Calculated properties

DFT (r2SCAN) gives NdPt5 (P6/mmm) a formation energy of -0.8 eV per atom. In experiments on it, the formation enthalpy is -330 kJ/mol (powder, direct synthesis calorimetry). DFT (r2SCAN) predicts that Na2PbIn2O6 (C2/m) has a shear modulus of 43 GPa and a Young's modulus of 110 GPa. the RPA on the rivals' mixture (on r²SCAN's orbitals) gives tetragonal SrCa2BN3 (#123) an energy above the rivals' mixture by the RPA of 52 meV per atom. DFT (r2SCAN) gives B27 HfB(102) (remark: on the B side of (102), next to Hf) an energy of CH4's fragments side by side in r2SCAN of -1.67 eV. DFT (r2SCAN) gives monoclinic FeGe(310) a surface energy of 1.4 J/m². DFT (r2SCAN) predicts that monoclinic Ta6C5 (#12) has a volume of 12 Å³ per atom. DFT (r2SCAN) predicts that tetragonal Mn5In2Si(114) (#139) (slab: large) has an adsorption energy of H by r2SCAN of -0.82 eV, an adsorption energy of N by r2SCAN of -1.13 eV and an adsorption energy of H less that of N by r2SCAN of 0.31 eV. derived from HSE06, and from the study of doping limits (r²SCAN, against HSE06's band edges) gives triclinic Ga9As8N (#1) a span between the two doping limits of 1.44 eV. r²SCAN+rVV10 gives orthorhombic ScSe2S (#63) a net magnetic moment of 0.0 μB per atom. r²SCANh predicts that Mg8Cd4Zn4OS15 (Cm) has a net magnetic moment of 0.0 μB per atom. DFT (r2SCAN) gives cubic Fe2CoSn(110) (#216) a work function of 4.5 eV. DFT (r2SCAN) gives rhombohedral In3Te2(01-18) (#166) a work function of 4.3 eV. DFT (r2SCAN) gives RuSi2 (C2/m) a mean surface energy of the equilibrium shape of 1.79 J/m², a share of the equilibrium shape on its main form of face of 16.6 %, a flatness of the equilibrium shape of 1.01, an elongation of the equilibrium shape of 1.11, a sphericity of the equilibrium shape of 0.95 and a formation energy of a 5 nm particle of -0.296 eV per atom. the study of adsorption in the RPA (on RPBE's orbitals and structures) predicts that L12 MgPt3(111) has an energy of CO on one atom less that at its best other site, in the RPA of 0.14 eV and an energy of H on one atom less that at its best other site, in the RPA of 0.20 eV. PBE0 gives rhombohedral Sr24Ca7PdO32 (#160) a computed band gap of 3.3 eV. r²SCAN+rVV10 gives CsNb6Te8 (P-3) a bulk modulus of 71 GPa.